Within MACE-MPA-0 (machine-learned potential), FeRuB$_{2}$ in Imm2, No. 44 (remark: without LO-TO splitting) is found to have a highest-frequency Γ mode without LO–TO splitting of 717 cm^-1. Li$_{2}$MgCdP$_{2}$ in P-4m2, No. 115 was studied in PBEsol (remark: without LO-TO splitting), where its highest-frequency Γ mode without LO–TO splitting equals 392 cm^-1. InB$_{3}$AsSb$_{3}$ in P3m1, No. 156 was studied in r2SCAN (remark: without LO-TO splitting), where its highest-frequency Γ mode without LO–TO splitting equals 640 cm^-1. chalcopyrite CuGaTe$_{2}$ (uniaxial strain ε = -3% along [110]) was studied in r2SCAN (remark: without LO-TO splitting), where its highest-frequency Γ mode without LO–TO splitting equals 211 cm^-1. Ca2SbI in R-3m was studied in PET-OMAD-S (machine-learned potential) (remark: without LO-TO splitting), where its highest-frequency Γ mode without LO–TO splitting equals 199 cm^-1. Within MACE-MPA-0 (machine-learned potential), GeSi7C2 in R3m (at 2 GPa) (remark: without LO-TO splitting) is found to have a highest-frequency Γ mode without LO–TO splitting of 641 cm^-1. Within PBEsol, GeVCSn in Cc, No. 9 (P = 5 GPa) (remark: without LO-TO splitting) is found to have a highest-frequency Γ mode without LO–TO splitting of 613 cm^-1. Within HSE06, ScInSe$_{2}$ in P6$_{3}$/mmc, No. 194 (biaxial ε$_{∥}$ = +2%, (0001) plane) (remark: without LO-TO splitting) is found to have a highest-frequency Γ mode without LO–TO splitting of 288 cm^-1. Within PBEsol, ZnSnSb$_{2}$ in P-4m2, No. 115 (remark: without LO-TO splitting) is found to have a highest-frequency Γ mode without LO–TO splitting of 204 cm^-1. Within PBEsol, SrLa2PbO6 in R-3 (remark: without LO-TO splitting) is found to have a highest-frequency Γ mode without LO–TO splitting of 544 cm^-1. Hg$_{2}$SSe in I-42d, No. 122 was studied in LDA (remark: without LO-TO splitting), where its highest-frequency Γ mode without LO–TO splitting equals 275 cm^-1. PdAuNiSn2 in P3m1 (-0.5% biaxial strain in the (10-10) plane) was studied in HSE06 (remark: without LO-TO splitting), where its highest-frequency Γ mode without LO–TO splitting equals 210 cm^-1. Within HSE06, TaZn₄PN₆ in #8 (remark: without LO-TO splitting) is found to have a highest-frequency Γ mode without LO–TO splitting of 922 cm^-1. Within r2SCAN, Cr$_{3}$Si in Pm-3n, No. 223 (biaxial ε$_{∥}$ = -1%, (111) plane) (remark: without LO-TO splitting) is found to have a highest-frequency Γ mode without LO–TO splitting of 441 cm^-1. wakefieldite (YVO$_{4}$) was studied in HSE06 (remark: without LO-TO splitting), where its highest-frequency Γ mode without LO–TO splitting equals 938 cm^-1. Experimentally, it has a highest zone-centre phonon of 891.1 cm⁻¹ (Raman). Sc$_{2}$Mg in Cmcm, No. 63 was studied in r2SCAN (remark: without LO-TO splitting), where its highest-frequency Γ mode without LO–TO splitting equals 264 cm^-1.